According to HSE, Li₄MgSb₂ in No. 166 has a theoretical band gap of 0.55 eV.
According to HSE, BaSi (barium monosilicide) in No. 63 has a theoretical band gap of 0.00 eV.
According to r²SCAN, Ni₄GaSi₇ in No. 88 has a theoretical band gap of 0.00 eV.
At the r2SCAN+rVV10 level, Y₂ZnSe₄ in No. 63 shows a theoretical band gap of 1.79 eV.
At the r²SCAN level, Nb₉Sn₄C₆ in No. 166 shows a theoretical band gap of 0.00 eV.
At the HSE level, MnGeO₃ (manganese metagermanate) in No. 88 shows a theoretical band gap of 2.60 eV.
According to r²SCAN, Ti₅Ru₂O₂ in No. 139 has a theoretical band gap of 0.00 eV.
According to HSE, Ba₂Hf₂Si₃O₁₂ in No. 198 has a theoretical band gap of 6.23 eV.
In the lab, CuPS3 (P42/mnm) shows a band gap of 2.2 eV (298 K, UV-vis diffuse reflectance). According to HSE, CuPS₃ in No. 136 has a theoretical band gap of 2.35 eV.
At the HSE level, Ca₃TeO₆ (calcium orthotellurate) in No. 148 shows a theoretical band gap of 4.96 eV.
According to HSE, Sr₃MoO₆ in No. 14 has a theoretical band gap of 3.75 eV.
According to r²SCAN, MnFeGe in No. 164 has a theoretical band gap of 0.00 eV.
According to DD-r2SCANH, Li₂CaO₂ in No. 62 has a theoretical band gap of 7.64 eV.
According to HSE, Ba₅Sn₂O₉ in No. 139 has a theoretical band gap of 4.10 eV.
At the r²SCAN level, K₂Th₂O₅ in No. 12 shows a theoretical band gap of 3.93 eV.
At the HSE level, Mg₄Sb₂O₉ in No. 165 shows a theoretical band gap of 4.82 eV.
According to HSE, Ag₂PbMgS₄ in No. 82 has a theoretical band gap of 0.93 eV.
At the HSE level, WMoO₆ in No. 14 shows a theoretical band gap of 2.87 eV.
At the HSEsol level, KCd₂₆Se₂₆I in No. 216 shows a theoretical band gap of 1.31 eV.
According to HSE, Zn₂SiS₄ in No. 20 has a theoretical band gap of 3.76 eV.
According to r2SCAN+rVV10, RbKBa3Hf2O5ClF5 in P4/nmm has a theoretical band gap of 4.03 eV.
At the HSE level, skutterudite Sn₃Ir₂Te₃ in No. 148 shows a theoretical band gap of 1.14 eV.
According to r²SCAN, Li₆HfZr₂N₆ in No. 162 has a theoretical band gap of 2.16 eV.
Measurements on Al0.25Ga0.75N (alloy, amorphous) find an optical gap of 4.1 eV (film, from transmission cutoff near 300 nm, UV-visible transmission). According to HSE, Ga₃AlN₄ in No. 38 has a theoretical band gap of 3.55 eV.
At the r2SCAN+rVV10 level, Ba4SmSbS4 in I4/m (remark: 4f levels left out) shows a theoretical band gap of 1.00 eV.
According to r2SCANh, AuInGa14O24 in P1 has a theoretical band gap of 2.28 eV.
In experiments on RuSb2 (Pnnm), the band gap is 0.33 eV (electrical transport). According to HSE, marcasite-type ruthenium diantimonide has a theoretical band gap of 0.49 eV.
At the HSE level, CaMn(BO3)2 in R-3 shows a theoretical band gap of 3.92 eV.
At the HSE level, BiZn₂Ta₃O₁₂ in No. 113 shows a theoretical band gap of 2.83 eV.
According to r2SCAN+rVV10, BaCu₂TiS₄ in No. 57 has a theoretical band gap of 1.58 eV.
According to DD-r2SCANH with spin-orbit coupling, Zn₇Ge(SH)₁₂Cl₄ in No. 5 has a theoretical band gap of 5.48 eV.
According to HSE06+D3, NaSnN in No. 160 has a theoretical band gap of 2.06 eV.